Simulation summary

CdHg3S3Te (Pmm2, #25)
functional: AM05
density of states within about 0.2 eV of the Fermi level: 0.402 states/eV per atom

SnSi3 (R3m, #160)
functional: PBEsol
volume: 23.3 Å³/atom

L12 Fe3Ni (Pm-3m), +1% uniaxial strain along [001], other dimensions held
functional: PBE
density of states within about 0.2 eV of the Fermi level: 1.292 states/eV per atom
mean Fermi velocity: 2.793 10⁵ m/s
spin polarisation near the Fermi level: -12.20 %
largest spin moment on one atom: 2.232 μB

InGaAl2O6 (R3, #146), R3 ordered phase, 62% dissimilar pairs
functional: r2SCAN
energy relative to the R3 order with 25% unlike pairs: 9.161 meV/atom

TiHf2NbO8 (Pmmm, #47), -2.4% (100) biaxial strain
functional: PBEsol
net moment: 0.04 μB/atom

cubic LaCoO3 (Pm-3m)
functional: PBEsol
lattice constant a: 3.777 Å
density: 7.575 g/cm³
mean distance to the nearest neighbour: 2.045 Å
shortest distance from Co to its first shell of neighbours: 1.889 Å
longest distance from Co to its first shell of neighbours: 1.889 Å
observed: a = 3.82 Å (diffraction); LaCoO3 (R-3c): density = 7280 kg/m³ (298 K, from lattice constants)

ZrGeSi (F222)
functional: r2SCAN
volume: 17.3 Å³/atom

AlPb2TaO6 (Pmm2, #25)
functional: PBE
theoretical smallest direct gap: 1.590 eV

GaBP2 (P3m1, #156)
functional: revPBE
remark: without LO-TO splitting
top optical phonon: 689 cm-1

Cd3PSb (Cmme)
functional: PBE
density of states within about 0.4 eV of the Fermi level: 0.298 states/eV per atom

SiO2 (C2221), -2% biaxial strain in the (001) plane
functional: r2SCAN
energy relative to the unstrained cell: 3.142 meV/atom
mean in-plane stress, positive in tension: -1.356 GPa

cubic BaTiO3 (Pm-3m)
functional: PBEsol
volume: 12.7 Å³/atom
observed: volume = 12.86 Å³/atom (diffraction)

CoPd6Si (P4/mmm, #123)
functional: LDA
volume: 13.5 Å³/atom

RuCoSnAl (P4mm, #99), +1% (001) biaxial strain
functional: PBEsol
volume: 14.1 Å³/atom

Hf3TaS3Se5, sheet, +2% biaxial strain in its plane
functional: LDA
work function: 5.30 eV

InGaZnO4 (R3m, #160), -3.6% [0001] uniaxial strain, lateral dimensions fixed
functional: PBEsol
mean distance to the nearest neighbour: 1.954 Å
shortest distance from Zn to its first shell of neighbours: 1.932 Å
longest distance from Zn to its first shell of neighbours: 1.975 Å

Al2GaP2As (P3m1, #156)
functional: PBE
theoretical smallest direct gap: 1.528 eV

Zr9MoCr3Ni (P63/mmc)
functional: PBE
largest spin moment on one atom: 0.000 μB

Ni4GeSi (Pmc21), -1.6% biaxial strain in the (100) plane
functional: PBEsol
lattice constant a: 3.800 Å
lattice constant b: 6.994 Å
lattice constant c: 4.904 Å
density: 8.548 g/cm³
mean distance to the nearest neighbour: 2.313 Å
shortest distance from Si to its first shell of neighbours: 2.261 Å

Al4Se3S (P3m1, #156)
functional: LDA
hole mass (harmonic mean over directions): 0.417 m_e
shear modulus (Hill average): 19.07 GPa
Young's modulus (Hill average): 47.80 GPa
elastic constant C11: 103.5 GPa
elastic constant C12: 27.62 GPa

NiAl2 (Fm-3m, #225)
functional: LDA
remark: without LO-TO splitting
top optical phonon: 325 cm-1

NaOH (P4/nmm, #129)
functional: PBE+D3(BJ)
volume: 10.4 Å³/atom
observed: NaOH (P21/m): volume = 10.98 Å³/atom (diffraction)

MoCoSi (F-43m, #216)
functional: PBEsol
elastic constant C12: 163.7 GPa
elastic constant C44: 89.63 GPa
largest spin moment on one atom: 0.318 μB
Poisson's ratio (Hill average): 0.323
longitudinal speed of sound in a polycrystal: 6.826 km/s
transverse speed of sound in a polycrystal: 3.488 km/s

wurtzite HgTe, relaxed from Cmc2_1
functional: optB88-vdW
volume: 36.6 Å³/atom
observed: HgTe (F-43m): volume = 34.01 Å³/atom (diffraction)